MgCd3Te4 [Cm, monoclinic], (010)-oriented surface, 11.5-Å-thick slab by r²SCAN -> surface energy σ 0.26 J/m^2
Fe5Pt4Ni [Pmmm, orthorhombic] by PBEsol+DMFT -> maximum long-time d-shell magnetic moment in the paramagnetic phase 2.498 μ_B, largest unscreened (instantaneous) d-shell local moment 2.759 μ_B
ZrMnPt2 [P4/mmm], neutral Mn vacancy, 32-atom cell by PBEsol+DMFT -> maximum long-time d-shell magnetic moment in the paramagnetic phase 3.590 μ_B, largest unscreened (instantaneous) d-shell local moment 3.734 μ_B
titanium(IV) telluride (TiTe2) [P63mc, hexagonal], 2D slab, thickness of 2 layers by HSE06+D3(BJ) (remark: doubtful: the result may have an error that comes from the set-up or the analysis) -> WF 4.79 eV [experiment: TiTe2 (1T-CdI2 type, P-3m1): work function 5.5 eV ((001) face, very-low-energy electron diffraction)]
CoSn2 [I4/mcm], Sb substituting for Sn, 25% Sb by HSE -> average DOS within approximately ±0.4 eV of the Fermi level 0.361 states/eV per atom
gold (Au) [R-3m, rhombohedral] by PBEsol+D3(BJ) -> average DOS within approximately ±0.2 eV of the Fermi level 0.299 states/eV per atom, average Fermi velocity 12.60 10⁵ m/s
BaMnAs2O8 [C2/m, monoclinic] by r2SCAN+rVV10 (remark: not the ground state) -> largest atomic spin magnetic moment 2.587 μ_B
In4Al4Se3S5 [Pm] by r2SCAN+rVV10 -> atomic volume 25.1 Å^3/atom
beta-NaFeO2-type lithium indium disulfide, (100)-oriented surface, 6.9-Å-thick slab by MVS -> CBM depth below vacuum 3.64 eV
Ba3Ti2MnO9 [P-3m1, trigonal], neutral V_O defect (next to 1 Mn and 1 Ti), cell size N_atoms = 30 by r2SCANh -> theoretical max. energy gap near E_F 2.060 eV, theoretical energy gap between occupied and unoccupied states 2.060 eV, total spin magnetic moment of the cell 8 μ_B, largest atomic spin magnetic moment 3.680 μ_B
Mn2HfWO8 [Cmmm, orthorhombic], S_O defect (next to 2 Mn and 1 W), sublattice concentration 1/16 by GGA-PBEsol (remark: not the ground state) -> theoretical max. energy gap near E_F 0.218 eV, theoretical energy gap between occupied and unoccupied states 0.218 eV
Mg3S2Se [Immm, orthorhombic], (010)-oriented surface, 7.9-Å-thick slab by TASK -> CBM depth below vacuum 0.81 eV
RbCaCO3F [P-6m2, hexagonal] by GAM -> electron effective mass m* 0.58 m_0
K7TaAs4 [Pmn21, orthorhombic], neutral V_K defect (16-fold site), supercell size: 24 atoms, reference: pure elements by GGA-PBEsol -> ΔE_f 0.99 eV
Hf2Ni3CuAl2 [P3m1, trigonal], neutral V_Al defect (next to 6 Ni), supercell size: 32 atoms, reference: pure elements by DFT-LDA (remark: doubtful: it includes the strain energy of another functional's geometry) -> ΔE_f 3.63 eV
LuInI6 [C2, monoclinic], 2D slab, thickness of 2 layers by PBEsol+D3 -> CBM depth below vacuum 4.67 eV
In2Te [C2/m, monoclinic], (100)-oriented surface, 12.9-Å-thick slab by GGA-PBEsol -> surface energy σ 0.36 J/m^2
SrPb2Ti3O9 [Pm, monoclinic], Sn_Ti defect (site 2 of 3), sublattice concentration 1/6 by HSE (remark: doubtful: it includes the strain energy of another functional's geometry) -> energy of substitution 5.21 eV
PrMn2Ge2 [I4/mmm] by MS-PBEl -> average DOS within approximately ±0.2 eV of the Fermi level 0.767 states/eV per atom, spin polarisation near the Fermi level -6.94 %, largest atomic spin magnetic moment 2.240 μ_B [experiment: ordered moment 3.23 μB (for Mn, 10 K, neutron diffraction)]
rock-salt zinc monoxide [Fm-3m, cubic] by HSE -> theoretical max. energy gap near E_F 2.657 eV, theoretical energy gap between occupied and unoccupied states 2.657 eV [experiment: ZnO (hexagonal): band gap 3.3 eV (4 K, direct)]
Zr2SbP [P63/mmc, hexagonal], (11-20)-oriented surface, 7.6-Å-thick slab by BEEF-vdW (remark: doubtful: it includes the strain energy of another functional's geometry) -> surface energy σ 1.55 J/m^2
W2Mo2S7Te [Pm, monoclinic], Bi_Mo defect (next to 5 S and 1 Te), sublattice concentration 1/4 by GGA-PBEsol (remark: doubtful: it includes the strain energy of another functional's geometry) -> energy of substitution 6.07 eV
CdZnSSe [Pm, monoclinic], Bi_S defect (site 1 of 4), dopant: Bi, 25% by HSE -> theoretical energy gap between occupied and unoccupied states 0.000 eV
BiAlTe3 [P21/m, monoclinic], (010)-oriented surface, 12.4-Å-thick slab by HSE -> IP 5.63 eV